DFT results

When fcc Co (fcc (A1) input geometry) is calculated with DFT (LDA), the cell volume per atom is 10.1 Å3/atom. When it is measured, the volume is 11.13 Å³/atom (291 K, diffraction).

When marcasite-type OsP2 (Pnnm) (+0.8% uniaxial strain along [010]) is calculated with DFT-r2SCAN (remark: doubtful), the ε(0) is 27.4.

We ran DFT-PBE on Cd3SSeTe (P3m1) (on the lattice of Hg3SSeTe) and found that its avg. NN distance rNN is 2.680 Å and its mean Cd-site bond distance (CN = 4) is 2.739 Å.

We ran PET-OMAD-S (machine-learned potential) on RbKCl2 (P4/mmm) (under uniaxial strain of -0.8% in the [001] direction) and found that its total energy per atom referenced to zero strain is 0.252 meV/atom and its uniaxial stress (+ tensile, − compressive) is -0.364 GPa.

We ran GLLB-SC on Sr2Br3I (P-6m2) ((10-10) in-plane biaxial strain of +1.5%) and found that its calculated direct band gap is 6.733 eV.

We ran rev-vdW-DF2 on Al2NP (P-6m2) and found that its cell volume per atom is 20.3 Å3/atom.

When TaNbSeSTe2 (P3m1) is calculated with MS2, the D(E) averaged from about 0.4 eV below to about 0.4 eV above EF is 0.718 states/eV per atom.

When Mg3PbO4 (I4mm) is calculated with rev-vdW-DF2, the calculated direct band gap is 1.453 eV.

When ScYAlN3 (P3m1) is calculated with DFT-PBEsol (remark: doubtful: the gap is so narrow that the bands may be inverted), the harmonic average of the effective mass of holes over crystal directions is 0.427 mₑ.

We ran DFT-PBEsol on MnPdF4 (Cmmm) (opposite spins on successive (010) layers) and found that its D(E) averaged from about 0.4 eV below to about 0.4 eV above EF is 0.551 states/eV per atom and its largest local magnetic moment (spin contribution) is 3.496 μ_B.

We ran DFT-PBE on In2PAs (R3m) and found that its lowest zone-center optical phonon frequency (negative if imaginary) is 47.86 cm^-1.

When NbWAl6 (P4/mmm) (at 12 gigapascals) is calculated with PET-OMat-S (machine-learned potential) (remark: without LO-TO splitting), the highest phonon wavenumber at q = 0 (without LO–TO splitting) is 418 cm^-1.

When AlCu (R-3m) is calculated with MACE-MPA-0 (machine-learned potential), the formation energy per atom is -0.13 eV per atom. Experimentally, AlCu (C2/m) has a formation enthalpy of -9.8 kcal/mol (298 K).

We ran PBE+U on Li4V3Cr5O16 (Cm) and found that its cell volume per atom is 10.2 Å3/atom.

When B2O3 (R-3c) is calculated with rev-vdW-DF2, the CBM effective mass is 0.68 mₑ.

When TiSiO4 (P321) is calculated with DFT-PBEsol, the calculated VBM–CBM gap is 3.63 eV.